DFT results

We ran r²SCAN on NiRu3Co4 in C222 (remark: without LO-TO splitting) and found that its ω<sub>max</sub>(Γ) is 249 cm^-1.
Experimentally, NiWO4 (P2/c) has a highest zone-centre phonon of 891 cm⁻¹ (wolframite, monoclinic, powder, Raman). We ran SevenNet-0 (machine-learned potential) on NiWO<sub>4</sub> in P2/c, No. 13 (remark: not the ground state; without LO-TO splitting) and found that its ω<sub>max</sub>(Γ) is 823 cm^-1.
When BaAu<sub>2</sub> in P6/mmm, No. 191 is calculated with LDA (remark: without LO-TO splitting), the ω<sub>max</sub>(Γ) is 132 cm^-1.
We ran PBEsol on PbGe<sub>3</sub>Si in Imm2, No. 44 (+3% uniaxial strain along [010]) (remark: without LO-TO splitting) and found that its ω<sub>max</sub>(Γ) is 422 cm^-1.
In experiments on unstrained PtCoO2 (delafossite, R-3m), the highest zone-centre phonon is 728 cm⁻¹ (A1g, highest of Raman-active modes only, Raman scattering). When PtCoO2 in R-3m (+1.5% biaxial strain in the (10-10) plane) is calculated with HSE06 (remark: without LO-TO splitting), the ω<sub>max</sub>(Γ) is 739 cm^-1.
We ran PBEsol on Mo<sub>3</sub>PdSe<sub>8</sub> in R-3, No. 148 (remark: without LO-TO splitting) and found that its ω<sub>max</sub>(Γ) is 228 cm^-1.
When Au<sub>2</sub>AgZn in P4/mmm, No. 123 (at 9 GPa) is calculated with BLYP (remark: doubtful: it relaxed to a cell whose proportions differ from the given one's by over 8%; without LO-TO splitting), the ω<sub>max</sub>(Γ) is 184 cm^-1.
We ran LDA on SrNiBr6 in R-3m (remark: doubtful: it relaxed to a cell whose proportions differ from the given one's by over 8%; without LO-TO splitting) and found that its ω<sub>max</sub>(Γ) is 269 cm^-1.
We ran PET-OMat-S (machine-learned potential) on Sc<sub>6</sub>Ga<sub>2</sub>N in Fm-3m, No. 225 (remark: without LO-TO splitting) and found that its ω<sub>max</sub>(Γ) is 477 cm^-1.
When YMoN<sub>3</sub> in Ama2, No. 40 (-1.5% biaxial strain in the (010) plane) is calculated with PBEsol (remark: without LO-TO splitting), the ω<sub>max</sub>(Γ) is 922 cm^-1.
When VWS3Se in #156 (on the lattice of TaWS3Se) is calculated with r2SCAN+D3(BJ) (remark: without LO-TO splitting), the ω<sub>max</sub>(Γ) is 420 cm^-1.
Experimentally, MoSSe (Janus 2H-type monolayer, P3m1) has a highest zone-centre phonon of 441 cm⁻¹ (monolayer, 298 K, Raman). When MoSSe in Cm, No. 8 (+0.75% biaxial strain in the (100) plane) is calculated with GFN1-xTB (tight binding) (remark: doubtful: it relaxed to a cell whose proportions differ from the given one's by over 8%; without LO-TO splitting), the ω<sub>max</sub>(Γ) is 366 cm^-1.
We ran PBEsol on K2SrCdCl6 in Fm-3m (remark: without LO-TO splitting) and found that its ω<sub>max</sub>(Γ) is 293 cm^-1.
We ran PBEsol on TaNb2Mo3 in Amm2 (remark: without LO-TO splitting) and found that its ω<sub>max</sub>(Γ) is 253 cm^-1.
We ran SevenNet-l3i5 (machine-learned potential) on Mo<sub>2</sub>VSi<sub>3</sub> in Amm2, No. 38 (remark: without LO-TO splitting) and found that its ω<sub>max</sub>(Γ) is 388 cm^-1.
When CuAl<sub>3</sub>As<sub>2</sub>Se<sub>2</sub> in P-4m2, No. 115 is calculated with r²SCAN (remark: without LO-TO splitting), the ω<sub>max</sub>(Γ) is 404 cm^-1.
We ran rVV10 on Hg<sub>2</sub>AsI<sub>2</sub> in P-1, No. 2 (at 4 GPa) (remark: without LO-TO splitting) and found that its ω<sub>max</sub>(Γ) is 238 cm^-1.
We ran SevenNet-0 (machine-learned potential) on Mn3HgS3Te in Pmm2 (on the lattice of Mg3HgS3Te) (remark: without LO-TO splitting) and found that its ω<sub>max</sub>(Γ) is 266 cm^-1.
When CaLa<sub>2</sub>SnO<sub>6</sub> in R3, No. 146 is calculated with PBEsol (remark: without LO-TO splitting), the ω<sub>max</sub>(Γ) is 611 cm^-1.
When CaMgLi in I4mm, No. 107 is calculated with HSE06 (remark: without LO-TO splitting), the ω<sub>max</sub>(Γ) is 287 cm^-1.
We ran r²SCAN on NbIrCo<sub>2</sub> in P4/mmm, No. 123 (-0.8% biaxial strain in the (110) plane) (remark: without LO-TO splitting) and found that its ω<sub>max</sub>(Γ) is 247 cm^-1.
When Cs<sub>2</sub>PdS<sub>2</sub> in Immm, No. 71 is calculated with PET-OMAD-S (machine-learned potential) (remark: without LO-TO splitting), the ω<sub>max</sub>(Γ) is 313 cm^-1.
We ran PET-MAD-S 1.6 (machine-learned potential) on AgCu<sub>2</sub>I<sub>4</sub> in P-42m, No. 111 (-1.2% biaxial strain in the (001) plane) (remark: without LO-TO splitting) and found that its ω<sub>max</sub>(Γ) is 163 cm^-1.
When RbScIn<sub>2</sub>I<sub>6</sub> in R3, No. 146 is calculated with r²SCAN (remark: without LO-TO splitting), the ω<sub>max</sub>(Γ) is 190 cm^-1.
When LaOBr in P4/nmm, No. 129 (at 1 GPa) is calculated with PBEsol (remark: without LO-TO splitting), the ω<sub>max</sub>(Γ) is 446 cm^-1.
We ran PBEsol on GePb<sub>2</sub>Te<sub>3</sub> in P-3m1, No. 164 (at 6 GPa) (remark: without LO-TO splitting) and found that its ω<sub>max</sub>(Γ) is 161 cm^-1.
We ran N12 on BaCaSe2 in P63/mmc (remark: without LO-TO splitting) and found that its ω<sub>max</sub>(Γ) is 233 cm^-1.
We ran vdW-DF3-opt1 on Mo<sub>2</sub>N in R-3m, No. 166 (at 8 GPa) (remark: without LO-TO splitting) and found that its ω<sub>max</sub>(Γ) is 651 cm^-1.
We ran PET-MAD-S 1.6 (machine-learned potential) on Cd4ZnSTe4 in R3m (-1.5% biaxial strain in the (11-20) plane, other dimensions held) (remark: without LO-TO splitting) and found that its ω<sub>max</sub>(Γ) is 278 cm^-1.
We ran PET-OMat-S (machine-learned potential) on In<sub>4</sub>AlN<sub>5</sub> in I-4m2, No. 119 (remark: without LO-TO splitting) and found that its ω<sub>max</sub>(Γ) is 614 cm^-1.
When hexagonal Y2O2S in P-3m1 is calculated with r²SCAN (remark: without LO-TO splitting), the ω<sub>max</sub>(Γ) is 468 cm^-1.
We ran SOGGA11 on Cd<sub>3</sub>HgSTe<sub>3</sub> in P3m1, No. 156 (remark: without LO-TO splitting) and found that its ω<sub>max</sub>(Γ) is 257 cm^-1.